Simulation summary

MoReSe4 [R3m] / rev-vdW-DF2 / ρ: 8.124 g/cm³ / ⟨dNN⟩: 2.536 Å / lattice constant a: 3.317 Å / lattice constant c: 38.49 Å / mean bond length between the Se site and its 3 nearest neighbours: 2.537 Å
InGaS2 [P-6m2], +4.5% biaxial strain in the (0001) plane / PBE+D3(BJ) / lattice constant a: 3.895 Å / lattice constant c: 15.39 Å / ρ: 4.086 g/cm³ / ⟨dNN⟩: 2.486 Å / shortest In–neighbor distance in the first coordination shell: 2.536 Å / longest In–X distance (X = first-shell neighbor): 2.797 Å
trigonal W2MoNbTe8 [P3m1, no. 156], at 4 GPa / rev-vdW-DF2 (remark: doubtful) / electronic density of states near the Fermi level (within about 0.4 eV): 0.270 states/eV per atom
monoclinic HfSi3O8 [C2, no. 5], on the lattice of GeSi3O8 / DFT (PBE) / ⟨dNN⟩: 1.654 Å / mean bond length between the Hf site and its 4 nearest neighbours: 1.955 Å
Ga4P2AsSb [R3m], on the lattice of In4P2AsSb / DFT (PBE) / ⟨dNN⟩: 2.608 Å / mean bond length between the Ga site and its 4 nearest neighbours: 2.682 Å
B2 TiZn, -0.8% biaxial strain in the (001) plane / WC / E_strain: 0.457 meV atom⁻¹ / ⟨σ∥⟩ (tension positive): -0.571 GPa
trigonal Rh2PtNi [P3m1, no. 156] / PET-OMat-S (machine-learned potential) / atomic volume: 14 Å3/atom
monoclinic SbNbCl8 [C2/m, no. 12] / PBE+D3(BJ) / shortest Nb–neighbor distance in the first coordination shell: 2.293 Å / longest Nb–X distance (X = first-shell neighbor): 2.547 Å
vacancy-ordered double perovskite caesium hexachloroplatinate, +1.5% biaxial strain in the (001) plane / CHGNet 0.3.0 (machine-learned potential) / atomic volume: 32 Å3/atom [expt.: unstrained Cs2PtCl6 (Fm-3m): volume 29.35 Å³/atom (diffraction)]
Li2PtF6 [P42/mnm], +1% biaxial strain in the (001) plane / mBJ (remark: doubtful) / electron effective mass m*: 2.95 m_e
SnPtS3Se, free-standing 2D crystal / DFT-LDA / calculated direct gap Eg,dir: 1.570 eV
triclinic SiGe [P1, no. 1] / DFT (PBE) / minimum optical phonon frequency ω_min at the Γ point (imaginary modes negative): 84.63 1/cm
trigonal HfTi2N3 [P-3m1, no. 164], -0.8% biaxial strain in the (11-20) plane / DFT (PBEsol) / E_strain: 2.492 meV atom⁻¹ / ⟨σ∥⟩ (tension positive): -4.885 GPa
Li3Ag [Fm-3m] / DFT (PBEsol) / electronic density of states near the Fermi level (within about 0.2 eV): 0.374 states/eV per atom / average vF: 7.470 10⁵ m/s
Z-phase NbCrN, -1.5% biaxial strain in the (001) plane, other dimensions held / PET-MAD-S 1.6 (machine-learned potential) (remark: without LO-TO splitting) / highest-frequency Γ mode without LO–TO splitting: 645 1/cm
tausonite (strontium titanium oxide) / PET-OMAD-S (machine-learned potential) / atomic volume: 12 Å3/atom [expt.: volume 11.85 Å³/atom (diffraction)]